First-principles data

InAl4As4Sb (space group Imm2); PBEsol; hole mass (harmonic mean over directions): 0.184 m_e; shear modulus (Hill average): 33.89 GPa; Young's modulus (Hill average): 86.51 GPa; Poisson's ratio (Hill average): 0.276; Vickers hardness (empirical estimate): 5.117 GPa
Cd2Zn4SeS5 (space group P1, no. 1), uniaxially strained by +3% along [001]; HSE06; calculated band gap: 2.5 eV
ordered Ga0.5Al0.5As0.75Sb0.25 (space group C2, no. 5); r2SCAN; lattice constant a: 12.94 Å; lattice constant b: 5.796 Å; lattice constant c: 5.795 Å; density: 4.611 g/cm³; mean distance to the nearest neighbour: 2.482 Å; β of the conventional cell: 116.6 °
Ba2LuBiO6 (space group R-3, no. 148); r2SCAN; lattice constant a: 6.038 Å; lattice constant c: 14.72 Å; density: 8.086 g/cm³; mean distance to the nearest neighbour: 2.250 Å
KLi2SbS4 (space group I-42m, no. 121); PET-OMat-S (machine-learned potential); elastic constant C44: 13.69 GPa; highest zone-centre vibration of the computed cell: 366.9 cm⁻¹; Poisson's ratio (Hill average): 0.284; longitudinal speed of sound in a polycrystal: 3.961 km/s; transverse speed of sound in a polycrystal: 2.175 km/s; elastic Debye temperature: 247.7 K
Mg2Be3S2Se3 (space group R3m, no. 160); BEEF-vdW; volume: 20 Å³/atom
CaZnIn5 (space group P4/mmm); PBEsol; density of states within about 0.2 eV of the Fermi level: 0.402 states/eV per atom; shear modulus (Hill average): 14.86 GPa; Young's modulus (Hill average): 40.19 GPa; elastic constant C11: 63.04 GPa; elastic constant C12: 32.83 GPa; elastic constant C13: 36.72 GPa
Na3TeF (space group Pm-3m), +3.6% uniaxial strain along [111], other dimensions held; r2SCAN (remark: without LO-TO splitting); highest zone-center phonon: 220 cm-1
titanium trisulphide (space group Cmcm, no. 63), (010) in-plane biaxial strain of +1.5%, no out-of-plane cell relaxation; HSEsol; calculated smallest direct gap: 1.001 eV [lab value: unstrained TiS3 (P21/m): band gap 0.9 eV (77 K, photocurrent spectroscopy)]
ordered MgAuAl0.75Ga0.25 (space group P-43m, no. 215); HSE06; density of states within about 0.4 eV of the Fermi level: 0.337 states/eV per atom
BeAgAuGeO4 (space group I-4, no. 82); vdW-DF3-opt2 (remark: doubtful: the cell and its end members may not have kept one structure); energy of mixing from BeAg2GeO4 and BeAu2GeO4 in the I-4 structure: -3.19 meV/atom
ordered Cs0.25Rb0.75Br2 (space group Cm, no. 8); optPBE-vdW; calculated smallest direct gap: 1.706 eV
MgZn5S5Se (space group P3m1, no. 156); PET-MAD-S 1.6 (machine-learned potential) (remark: without LO-TO splitting); highest zone-center phonon: 400 cm-1
CaMnF6 (space group R-3m), on the lattice of SrMnF6; PBEsol+SOC; largest spin moment on one atom: 2.687 μB; largest orbital moment on one atom, in size: 0.021 μB
CsIF2 (space group P63/mmc); PBEsol+D3(BJ); hole mass (harmonic mean over directions): 1.732 m_e; elastic constant C11: 21.92 GPa; elastic constant C12: 14.25 GPa; elastic constant C13: 14.66 GPa; elastic constant C33: 20.58 GPa
LiCu6In (space group P-6m2, no. 187); HSE06; density of states within about 0.2 eV of the Fermi level: 0.175 states/eV per atom